Calculated properties

At the PET-OMat-S (machine-learned potential) level, rhombohedral ordered Ga$_{0.5}$Al$_{0.5}$P$_{0.5}$Sb$_{0.5}$ (#160) shows an energy of formation of -0.22 eV per atom.
At the DFT-r2SCAN level, half-Heusler TiNiSi (remark: doubtful: it includes the strain energy of another functional's geometry) shows an energy of formation of -0.82 eV per atom.
At the DFT-PBEsol level, Sn2SiGe3 (Cm) (remark: doubtful: it includes the strain energy of another functional's geometry) shows an energy of formation of 0.06 eV per atom.
At the DFT-PBEsol level, ZrTiLi2 (Imma) shows an energy of formation of 0.12 eV per atom.
According to PBEsol+D3(BJ), β-gallium monoselenide has an energy of formation of -0.52 eV per atom. When GaSe (P-6m2) is measured, the formation enthalpy is -159 kJ/mol (298 K).
At the MACE-MPA-0 (machine-learned potential) level, monoclinic ordered Mg$_{0.5}$Cd$_{0.5}$Se$_{0.25}$Te$_{0.75}$ (#5) shows an energy of formation of -0.75 eV per atom.
At the DFT-PBE level, K4P3 (Cmcm) shows an energy of formation of -0.40 eV per atom.
At the revPBE level, rhombohedral Ti$_{3}$NbCN$_{3}$ (#160) (remark: doubtful: it includes the strain energy of another functional's geometry) shows an energy of formation of -1.44 eV per atom.
At the PET-OMat-S (machine-learned potential) level, WNi (P4/mmm) shows an energy of formation of 0.08 eV per atom.
At the DFT (LDA) level, a sheet of monoclinic NiCrO$_{4}$ (nickel(II) chromate) (#12) (1-layer) shows an energy of formation of -1.50 eV per atom.
At the PET-OMat-S+D3(BJ) (machine-learned potential) level, a sheet of hexagonal MoSTe (#186) (1-layer) shows an energy of formation of -0.48 eV per atom.
According to SevenNet-l3i5 (machine-learned potential), FeCoTe2 (No. 44) has an energy of formation of -0.02 eV per atom.
At the DFT-r2SCAN level, Ca2Mg4AsBi3 (P3m1) shows an energy of formation of -0.79 eV per atom.
According to SevenNet-0 (machine-learned potential), rhombohedral K$_{3}$AgH$_{2}$N$_{2}$ (#160) has an energy of formation of 0.08 eV per atom.
According to PW91, anatase-type zirconium(IV) oxide (remark: doubtful: it includes the strain energy of another functional's geometry) has an energy of formation of -3.54 eV per atom. Measurements on ZrO2 (phase not stated) find a formation enthalpy of -258.2 kcal/mol (298 K).
According to DFT (LDA), orthorhombic ordered Ga$_{0.2}$Al$_{0.8}$P (#44) (remark: doubtful: it includes the strain energy of another functional's geometry) has an energy of formation of -0.59 eV per atom.
At the PBE+D3(BJ) level, tetragonal Na$_{2}$HgO$_{2}$ (#139) (remark: doubtful: it includes the strain energy of another functional's geometry) shows an energy of formation of -1.15 eV per atom.
According to DFT-PBE, rhombohedral Ta$_{2}$Mo$_{2}$O$_{11}$ (#166) (remark: doubtful: it includes the strain energy of another functional's geometry) has an energy of formation of -2.39 eV per atom.
According to optB88-vdW, monoclinic AgPtAu (#15) (remark: doubtful: it includes the strain energy of another functional's geometry) has an energy of formation of 0.00 eV per atom.
According to DFT-PBEsol, tetragonal LaAgOS (lanthanum silver oxysulfide) (#129) has an energy of formation of -2.05 eV per atom.
At the DFT-PBEsol level, orthorhombic PdPt$_{5}$ZnAl (#24) shows an energy of formation of -0.51 eV per atom.
According to MACE-MPA-0+D3(BJ) (machine-learned potential), Zn4CdHgS6 (Pm) has an energy of formation of -0.71 eV per atom.
According to MACE-MPA-0 (machine-learned potential), a sheet of ordered Pb$_{3}$Sn$_{0.5}$Ge$_{0.5}$I$_{8}$ has an energy of formation of -0.77 eV per atom.
According to DFT (LDA), YScInAlO6 (R3) has an energy of formation of -3.25 eV per atom.
According to DFT (LDA), tetragonal Sc$_{2}$AlN$_{3}$ (#139) (remark: doubtful: it includes the strain energy of another functional's geometry) has an energy of formation of -2.04 eV per atom.
At the MACE-MPA-0 (machine-learned potential) level, orthorhombic CoPtGeSi (#26) shows an energy of formation of -0.49 eV per atom.
At the DFT-PBEsol level, monoclinic Si$_{6}$GeCSn$_{4}$ (#5) shows an energy of formation of 0.27 eV per atom.
At the PET-OMat-S (machine-learned potential) level, monoclinic Pb$_{2}$SnSeTe$_{2}$ (#8) shows an energy of formation of -0.41 eV per atom.
According to PW91, Li2CaSi (P4/mmm) (remark: doubtful: it includes the strain energy of another functional's geometry) has an energy of formation of -0.01 eV per atom.
At the DFT-PBE level, monoclinic Al$_{8}$C$_{3}$Si$_{3}$ (#8) shows an energy of formation of 0.15 eV per atom.
According to DFT-PBE, cubic NaPtInPb (#216) (remark: doubtful: it includes the strain energy of another functional's geometry) has an energy of formation of -0.16 eV per atom.
At the PET-OMat-S (machine-learned potential) level, orthorhombic ordered LiGaTe$_{0.5}$Se$_{1.5}$ (#42) shows an energy of formation of -0.82 eV per atom.